Computed values

MACE-MPA-0 (machine-learned potential) predicts that CaTaO$_{3}$ (space group Pm$\bar{3}$m, no. 221) has a G$_{VRH}$ of 56.74 GPa, a Hill Young's modulus E$_{H}$ of 155.1 GPa, a single-crystal elastic constant C11 of 380.8 GPa, a single-crystal elastic constant C12 of 100.0 GPa, a single-crystal elastic constant C44 of 27.65 GPa and a Poisson's ratio (Hill) of 0.366.

When AuZn (Pm-3m) is measured, the C11 is 141.8 GPa (single crystal, ultrasonic pulse echo), the C12 is 133.9 GPa (single crystal, experiment) and the C44 is 66.6 GPa (single crystal, 0 K, resonant ultrasound spectroscopy). CHGNet 0.3.0 (machine-learned potential) gives B2 AuZn (space group Pm$\bar{3}$m, no. 221) a G$_{VRH}$ of 3.24 GPa, a Hill Young's modulus E$_{H}$ of 9.61 GPa, a single-crystal elastic constant C11 of 102.5 GPa, a single-crystal elastic constant C12 of 102.0 GPa, a single-crystal elastic constant C44 of 9.58 GPa and a Poisson's ratio (Hill) of 0.484.

DFT-PBE gives ordered K$_{0.5}$Rb$_{0.5}$Au (space group Fm$\bar{3}$m, no. 225) a G$_{VRH}$ of 7.25 GPa, a Hill Young's modulus E$_{H}$ of 18.38 GPa, a single-crystal elastic constant C11 of 23.11 GPa, a single-crystal elastic constant C12 of 8.20 GPa, a single-crystal elastic constant C44 of 7.12 GPa and a Poisson's ratio (Hill) of 0.267.

Measurements on CdSe (F-43m) find a Young's modulus of 53 GPa (film, on GaSb (211)B substrate, nanoindentation). Measurements on CdSe (P63mc) find a shear modulus of 15 GPa (polycrystal, 298 K). DFT-PBEsol predicts that zinc-blende CdSe (space group F-43m) has a G$_{VRH}$ of 15.30 GPa, a Hill Young's modulus E$_{H}$ of 41.82 GPa and a total energy per atom referenced to the wurtzite (B4) structure of -1.10 meV atom⁻¹.